## orthorhombic Cu3PdLa2 [Pmm2, No. 25]
r2SCAN meta-GGA results
mean Bader basin volume (La): 22.5 Å³
mean Bader basin volume (Pd): 24.0 Å³
mean Bader basin volume (Cu): 19.3 Å³

## cubic Ir7Y4Si6 [Im-3m, No. 229]
r2SCAN meta-GGA results
reflectance (450 nm): 51 %
reflectance (550 nm): 49 %
reflectance (633 nm): 44 %
reflectance (650 nm): 44 %

## monoclinic NaCrSe2O8 [C2/m, No. 12]
HSE06 hybrid DFT results
theoretical least direct gap: 4.63 eV

## monoclinic SnPt3Ba2O12 [Cm, No. 8]
r2SCAN meta-GGA results
field gradient Vzz (Sn): 6.58 ×10²¹ V/m²
field gradient's asymmetry (Sn): 0.12

## tetragonal Rh2MgSi2 [I4/mmm, No. 139]
r2SCAN meta-GGA results
electrons per atom (filled shells, Rh 4d): 8.5
band centre from the Fermi level (filled shells, Rh 4d): -3.50 eV
electrons per atom (filled shells, Si 3p): 3.0
band centre from the Fermi level (filled shells, Si 3p): -4.35 eV

## tetragonal Ga3Cu4RhLa2 [P-4m2, No. 115]
r2SCAN meta-GGA results
states at the Fermi level per eV per atom of its element (La 5d): 0.77
states at the Fermi level per eV per atom of its element (La 4f): 0.10
states at the Fermi level per eV per atom of its element (Rh 4d): 0.79
states at the Fermi level per eV per atom of its element (Cu 3d): 0.15
states at the Fermi level per eV per atom of its element (Ga 4s): 0.072
states at the Fermi level per eV per atom of its element (Ga 4p): 0.66

## orthorhombic ScSAt [Pmmn, No. 59]
r2SCAN+rVV10 results
electron mass (along b): 0.72 m_e
electron mass (along c): 3.6 m_e
electron mass (along a): 5.6 m_e

## triclinic AuPtF6 [P-1, No. 2]
r2SCAN meta-GGA results
hole density of states mass: 11 m_e
effective density of valence states at 300 K: 9.2e+20 per cm³
distance to the next valence band of its spin: 0.00 eV

## triclinic PbAgAsO4 [P-1, No. 2]
r2SCAN meta-GGA results
electrons per atom (filled shells, Ag 4d): 9.8
band centre from the valence band top (filled shells, Ag 4d): -2.36 eV
electrons per atom (filled shells, Pb 6s): 1.8
band centre from the valence band top (filled shells, Pb 6s): -5.82 eV
electrons per atom (filled shells, Pb 6p): 1.0
band centre from the valence band top (filled shells, Pb 6p): -3.74 eV

## NbPtTe5 [Cmcm]
r2SCAN+rVV10 results
states at the Fermi level: 0.21 per eV per atom

## tetragonal ordered Zr3In0.25Al0.75 [P4/mmm, No. 123]
r2SCAN meta-GGA results
remark: metallic, and in good metals electrons carry most of the heat
electronic thermal conductivity by Wiedemann Franz at 300 K: 16 W/(m K)
bulk over shear modulus: 1.76
longitudinal sound speed: 5.33 km/s
transverse sound speed: 3.03 km/s
mean sound speed: 3.37 km/s
Debye temperature: 362 K
minimum lattice thermal conductivity: 0.82 W/(m K)

## orthorhombic Au5Mg3 [Cmmm, No. 65]
r2SCAN meta-GGA results
mean Bader basin volume (Mg): 5.6 Å³
mean Bader basin volume (Au): 24.5 Å³

## hexagonal Ni3Pr7 [P63mc, No. 186]
r2SCAN meta-GGA results
interband ε2 (0.5 eV): 114
interband ε2 (0.75 eV): 67
interband ε2 (1 eV): 49
interband ε2 (1.25 eV): 37
interband ε2 (1.5 eV): 27
interband ε2 (2 eV): 23

## Rb2TlVCl6 [P21/m]
r2SCAN+U+rVV10 results
mean Bader basin volume (Rb): 28.1 Å³
mean Bader basin volume (Tl): 31.0 Å³
mean Bader basin volume (V): 9.3 Å³
mean Bader basin volume (Cl): 30.7 Å³

## tetragonal Al3Ni2Mg [P4/mmm, No. 123]
r2SCAN meta-GGA results
permittivity at 633 nm (ε1): -7.7
permittivity at 633 nm (ε2): 15

## tetragonal RuScYSi2 [I-4m2, No. 119]
r2SCAN meta-GGA results
remark: metallic, and in good metals electrons carry most of the heat
bulk over shear modulus: 2.30
longitudinal sound speed: 6.11 km/s
transverse sound speed: 3.20 km/s
mean sound speed: 3.58 km/s
Debye temperature: 406 K
minimum lattice thermal conductivity: 1.0 W/(m K)

## triclinic C6H5N3O4 [P-1, No. 2]
r2SCAN+rVV10 results
volume: 10 Å³/atom
lab value: volume = 10.06 Å³/atom (85 K, diffraction)

## orthorhombic SnSrBa2O [Imma, No. 74]
r2SCAN+rVV10 results
permittivity at 633 nm (ε1): 5.9
permittivity at 633 nm (ε2): 11

## monoclinic TiNiAgS3 [P21/m, No. 11]
r2SCAN meta-GGA results
electrons per atom (filled shells, Ag 4d): 9.8
band centre from the Fermi level (filled shells, Ag 4d): -4.04 eV
electrons per atom (filled shells, Ni 3d): 8.7
band centre from the Fermi level (filled shells, Ni 3d): -2.14 eV
electrons per atom (filled shells, Ti 3d): 2.7
band centre from the Fermi level (filled shells, Ti 3d): -3.01 eV

## cubic SnNa6Cl8 [Fm-3m, No. 225]
r2SCAN+rVV10 results
electron density of states mass: 2.4 m_e
effective density of conduction states at 300 K: 9.4e+19 per cm³
distance to the next conduction band: 0.33 eV
hole mass: 2.8 m_e
hole density of states mass: 9.6 m_e
effective density of valence states at 300 K: 7.5e+20 per cm³

## tetragonal Ni12Fe3Ta [P4/mmm, No. 123]
r2SCAN meta-GGA results
largest spin moment within a sphere: 3.27 μB

## orthorhombic RuGdC2 [Cmcm, No. 63]
r2SCAN meta-GGA results
theoretical band gap: 0.0 eV

## BaMnV2O8 [C2/m]
r2SCAN+U results
mean electron effective mass: 3.60 m_e

## monoclinic ReLiNa4O6 [C2/m, No. 12]
r2SCAN shifted to the HSE06 gap results
onset of direct absorption at 1 per μm: 3.86 eV
theoretical onset above band gap: 0.27 eV
onset of direct absorption at 10 per μm: 4.20 eV
direct absorption at 589 nm: 0.00 per μm
efficiency of an ideal solar cell 0.5 μm thick by direct absorption: 0.2 %